First-principles data

Formula & Symmetry & System & Functional & Remark & Result & measured \\
\hline
scandium tungsten oxide Sc$_3$WO & Pm$\bar{3}$m & - & DFT (PBEsol) & - & free-carrier plasma energy averaged over all directions 3.905 eV; direction-averaged ρλ 15.17 10⁻¹⁶ Ω m²; Hill-averaged Poisson ratio 0.271; longitudinal wave velocity of the polycrystalline aggregate 5.766 km/s; speed of sound (shear waves, polycrystal) 3.230 km/s; Debye temperature Θ$_D$ from the average sound velocity 424.4 K & - \\
CoAsS$_4$ & C2/m & - & rVV10 & - & cell volume per atom 18.7 Å^3/atom & - \\
lead mercury sulfide PbHgS$_2$ & C2/m & - & DFT (LDA) & doubtful: the cell is unstable against strain in DFT & bulk elastic modulus 58 GPa & - \\
Mg2Zn3S3Se2 & R3m & - & DFT (r2SCAN) & - & calculated lowest direct band-gap energy E$_{dir}$ 2.175 eV & - \\
cesium lutetium telluride CsLuTe$_2$ & R$\bar{3}$m & - & DFT (r2SCAN) & - & directional harmonic mean hole mass ⟨1/m$_h$*⟩⁻¹ 0.344 m0 & - \\
Cu-In-Sn compound Cu$_6$InSn & P$\bar{6}$m2 & - & DFT (PBEsol) & - & DOS near E$_F$ (about ±0.2 eV) 0.299 states/eV per atom; Hill-averaged shear modulus G$_H$ 44.61 GPa; polycrystalline Young's modulus (Hill) 120.0 GPa; elastic stiffness constant C$_{11}$ 168.4 GPa; elastic stiffness constant C$_{12}$ 104.0 GPa; elastic stiffness constant C$_{13}$ 99.64 GPa & - \\
ZrAg2In4 & P4/mmm & - & hybrid DFT (HSE06) & - & cell volume per atom 22.1 Å^3/atom & - \\
Y-Ni-In compound YNi$_2$In & P6$_3$/mmc & - & DFT (PBEsol) & - & cell volume per atom 17.1 Å^3/atom & - \\
TiTa2Al4 & I4/mmm & - & r2SCAN+SOC & - & cell volume per atom 17.0 Å^3/atom & - \\
calcium magnesium sulfide CaMg$_2$S$_3$ & Immm & - & DFT (r2SCAN) & - & E$_{form}$ -1.90 eV/atom & - \\
Ti-Ag compound TiAg$_2$ & P6/mmm & - & OFR2 & doubtful: it includes the strain energy of another functional's geometry & total energy with respect to the P4/nmm structure 115.4 meV/atom & - \\
K2OsZnC6N6 & Fm-3m & - & DFT (r2SCAN) & - & E$_{form}$ -0.23 eV/atom & - \\
Rh4NiPtAl6 & I4/mmm & - & DFT (PBEsol) & - & longitudinal wave velocity of the polycrystalline aggregate 5.619 km/s; speed of sound (shear waves, polycrystal) 2.519 km/s; Debye temperature Θ$_D$ from the average sound velocity 358.4 K & - \\
rock-salt indium arsenide & Fm$\bar{3}$m & lattice parameters set to InP values & DFT (PBEsol) & - & avg. NN distance r$_{NN}$ 2.728 Å; mean distance between the arsenic site and the 6 closest atoms 2.728 Å & - \\
scandium silver sulfide ScAgS$_2$ & P3m1 & - & DFT (PBEsol) & - & elastic stiffness constant C$_{13}$ 65.03 GPa; elastic stiffness constant C$_{33}$ 125.9 GPa; elastic stiffness constant C$_{44}$ 12.72 GPa; Hill-averaged Poisson ratio 0.381; longitudinal wave velocity of the polycrystalline aggregate 4.899 km/s; speed of sound (shear waves, polycrystal) 2.150 km/s & - \\
V-W compound VW & P4/nmm & - & hybrid DFT (HSE06) & - & DOS near E$_F$ (about ±0.2 eV) 0.730 states/eV per atom; average Fermi velocity 5.714 10⁵ m/s & - \\
Cu2CoIrS4 & Pm & - & r2SCAN+rVV10 & - & cell volume per atom 17.0 Å^3/atom & - \\
La-In-Al compound LaInAl$_3$ & I4mm & - & DFT (r2SCAN) & - & mass density 4.899 g/cm3; avg. NN distance r$_{NN}$ 2.799 Å; cell parameter a 4.445 Å; lattice parameter c 11.48 Å; mean distance between the indium site and the 5 closest atoms 2.747 Å & - \\
hafnium titanium gallium antimonide Hf$_3$TiGa$_4$Sb$_4$ & I4mm & - & DFT (r2SCAN) & - & cell volume per atom 20.7 Å^3/atom & - \\
Nb-Rh-Ni compound Nb$_6$RhNi & Pm$\bar{3}$ & - & hybrid DFT (HSE06) & - & Hill-averaged Poisson ratio 0.315; longitudinal wave velocity of the polycrystalline aggregate 6.007 km/s; speed of sound (shear waves, polycrystal) 3.120 km/s; Debye temperature Θ$_D$ from the average sound velocity 408.6 K & - \\
ordered Mg$_{0.75}$Hg$_{0.25}$O & Pmm2 & - & DFT (r2SCAN) & - & E$_{form}$ -2.17 eV/atom & - \\
SiGeTe2I2 & P-1 & - & BEEF-vdW & - & E$_{form}$ -0.25 eV/atom & - \\
PbHg$_2$ZnTe$_3$S & Pmm2 & - & DFT (r2SCAN) & - & mass density 6.702 g/cm3; avg. NN distance r$_{NN}$ 2.663 Å; cell parameter a 4.590 Å; lattice constant b 9.065 Å; lattice parameter c 6.482 Å; average bond length from Te to its 4 closest atoms 2.837 Å & - \\
La-Ag-In compound LaAgIn$_3$ & I4mm & - & BEEF-vdW & without LO-TO splitting & highest phonon wavenumber at q = 0 (without LO–TO splitting) 182 cm⁻¹ & - \\
cesium sodium osmium oxide CsNaOsO$_4$ & I$\bar{4}$ & - & WC & - & E$_{form}$ -1.46 eV/atom & - \\
Mg$_2$Si (magnesium silicide) & Fm$\bar{3}$m & biaxially strained by +2% in the (111) plane, cell otherwise fixed & N12 & without LO-TO splitting & highest phonon wavenumber at q = 0 (without LO–TO splitting) 301 cm⁻¹ & unstrained Mg2Si (Fm-3m): highest zone-centre phonon = 266.9 cm⁻¹ (300 K, infrared-active TO mode) \\
Pt-Rh compound Pt$_3$Rh & P6$_3$/mmc & - & r2SCAN+SOC & - & DOS near E$_F$ (about ±0.2 eV) 1.712 states/eV per atom & - \\
In$_3$B$_2$P$_2$Sb$_3$ & R3m & - & DFT (r2SCAN) & - & cell volume per atom 24.8 Å^3/atom & - \\
Be2Mg2Se3S & Cm & - & PET-MAD-S 1.6+D3(BJ) (machine-learned potential) & without LO-TO splitting & highest phonon wavenumber at q = 0 (without LO–TO splitting) 529 cm⁻¹ & - \\
HfCu4Zn & F-43m & - & PET-OMat-S (machine-learned potential) & without LO-TO splitting & highest phonon wavenumber at q = 0 (without LO–TO splitting) 345 cm⁻¹ & - \\
Ag$_2$ZnSnS$_2$Se$_2$ & Fmm2 & - & hybrid DFT (HSE06) & - & E$_{form}$ -0.46 eV/atom & - \\
SnSi$_6$C & P3m1 & at p = 15 GPa & DFT (PBEsol) & - & cell volume per atom 16.5 Å^3/atom & - \\